{"formula": "Th₃Sn", "sg": "Pm-3n", "xc": "PBE", "volume [Å³/atom]": 31.4}
{"formula": "YSbF₈", "sg": "P-1", "xc": "r²SCAN+rVV10", "formation energy [eV/atom]": -3.16}
{"formula": "CaRuP", "sg": "P4/nmm", "xc": "r²SCAN+rVV10", "calculated band gap [eV]": 0.00}
{"formula": "TiN/AlN (14 ML)/GaN at −2.4% strain with In in channel layer 2", "xc": "Our DFT code (PBE)", "remark": "planes in order from the GaN", "sheet density [10¹²/cm²]": 31.4, "mean barrier height [eV]": 1.92, "least buckling of a nitride plane [Å]": 0.61, "depth of the electron gas [Å]": 3.74, "subband splitting [eV]": 1.08}
{"formula": "Al5O6(BO3)", "sg": "Cmc21", "xc": "r2SCAN", "formation energy [eV/atom]": -3.20}
{"formula": "Si: silicon with 1 B and 1 Sb added, and 4 Si removed, structure bb3c08", "xc": "Our DFT code (PBEsol)", "energy from the start [eV]": -1.36}
{"formula": "MoNiP(210) surface", "sg": "Pnma", "xc": "RPBE", "adsorption energy of C by RPBE [eV]": 2.33, "adsorption energy of O by RPBE [eV]": -0.38, "adsorption energy of C less that of O by RPBE [eV]": 2.71}
{"formula": "CoNiGa₃", "sg": "P3m1", "xc": "r2SCAN", "energy above competing phases [meV/atom]": 15}
{"formula": "Pd₂B", "sg": "Pnnm", "case": "hydrogen interstitial (Hᵢ)", "xc": "r2SCAN", "binding energy of one added H atom [eV]": -0.62, "volume that one added H atom takes up [Å³]": 3.0, "change of the cell's net moment with one H atom added [μB]": 0.00}
{"formula": "LiSr₄B₃N₆", "sg": "Im-3m", "xc": "DD-r²SCANH with spin-orbit coupling", "calculated band gap [eV]": 4.22}
{"formula": "NbSe2Br2", "sg": "C2/m", "xc": "r²SCAN+rVV10", "formation energy [eV/atom]": -0.90}
{"formula": "TlZnAsS₃", "sg": "Cmce", "xc": "HSE06", "calculated least direct gap [eV]": 2.58}
{"formula": "LaIr₄B₄", "sg": "P4₂/n", "xc": "r2SCAN", "density [g/cm³]": 13.39, "energy above competing phases [meV/atom]": 10, "cohesive energy [eV/atom]": 6.99, "states at Fermi level [per eV per atom]": 0.25}
{"formula": "TlZn₂Ga₃S₈", "sg": "P-4", "xc": "G0W0@r²SCAN", "calculated band gap by G0W0 [eV]": 3.04}
{"formula": "Cs₂Pt₃Ge₂Si₂(001) surface", "sg": "I222", "xc": "r²SCAN+rVV10", "surface energy [J/m2]": 0.48}
{"formula": "ZnTe grown in a hydrogen ambient (10^−1 bar, 1000 °C, anion share 0.45) with N at a doping level of 10^18.3 cm⁻³ and given a post-growth anneal at 500 °C", "xc": "VASP (PBEsol)", "remark": "in holes, at the solubility limit", "log10 of the doping limit per cm³": 18.81}
{"formula": "LiCaPt₂Al₂", "sg": "P-3m1", "xc": "r²SCAN+rVV10", "density [g/cm³]": 7.59, "cohesive energy [eV/atom]": 4.84, "states at Fermi level [per eV per atom]": 0.354}
{"formula": "ε-niobium nitride", "xc": "r2SCAN", "volume [Å³/atom]": 10.8, "observed": "NbN (Fm-3m): volume 10.47 Å³/atom (diffraction)"}
{"formula": "Ta₂SiO₇", "sg": "C2", "xc": "r²SCAN+rVV10", "volume [Å³/atom]": 12.0}
{"formula": "BaCaPt₂(001) surface", "sg": "Pmmn", "xc": "r2SCAN", "work function [eV]": 1.89}
{"formula": "Pd2Pt2Se", "sg": "Cmcm", "xc": "r2SCAN", "calculated band gap [eV]": 0.00}
{"formula": "EuCuSF", "sg": "P4/nmm", "xc": "r2SCAN", "remark": "the magnetic order is undecided", "largest atomic moment [μB]": 6.72, "magnetisation [T]": 1.25, "lead of parallel spins over the best other order [meV per magnetic atom]": 0.0}
{"formula": "CeAsH(10-12) surface", "sg": "P6₃/mmc", "xc": "r²SCAN+rVV10", "surface energy [J/m2]": 1.32}
{"formula": "Mo₄As", "sg": "P4/nmm", "xc": "r2SCAN", "magnetic moment [μB/atom]": 0.00}